Calculated properties

Al₂In₄As₅P (No. 1) by PBEsol+D3 => conduction-band effective mass 0.03 m0
SnPtSe₄ (No. 74) by PW91 => calculated maximum gap around the Fermi energy 0.333 eV, calculated E_gap (HOMO-LUMO) 0.333 eV
Sr7CaIn2Bi2 (Fmm2) by PET-OMat-S (machine-learned potential) => ΔE_f -0.5 eV atom⁻¹
ZrVS₄, nanosheet by PBEsol => net spin moment 0.2 Bohr magnetons per atom
LiCaN (010) (No. 62), film 3.6 angstroms in thickness by HSE06@PBE => ionization energy 3.1 eV
Cs₃K₉In₂As₆ (No. 6) by PBE => volume per atom 36 Å³/atom
TiSnSe4 (P-3m1), neutral Se vacancy (next to 3 Ti), 24-atom cell by LDA => average DOS within approximately ±0.4 eV of the Fermi level 0.402 states/eV per atom
NbAs2 (C2/m) by HSEsol (remark: doubtful: the gap is so narrow that the bands may be crossed or inverted) => calculated VBM–CBM gap 0.1 eV; vs observed: band gap 0 eV (a metal, no gap)